DFT results

Crystal & Symmetry & Case & observed & Method & Remark & Result \\
\hline
alpha-Bi$_2$Se$_3$ & - & 2D sheet, 2L & Bi2Se3 (tetradymite-type layered, R-3m): optical gap = 0.82 eV (few layers, film, 2 layers, optical absorption) & HSE06 & - & calculated smallest direct gap 0.942 eV \\
zirconium nitride (Zr$_2$N) & #136 & (001) facet, d$_{slab}$ = 8.2 Å & - & r2SCAN & - & surface energy 2.4 J/m² \\
Heusler MnNi$_2$Ge & - & - & - & MACE-MPA-0 (machine-learned potential) & - & volume 12 Å³ per atom \\
TaMoS$_2$Se$_2$ & #156 & S-site As (As$_{S}$) (next to 3 Ta), 1-in-8 replacement & - & SevenNet-l3i5 (machine-learned potential) & doubtful: it includes the strain energy of another functional's geometry & substitution energy 1.5 eV \\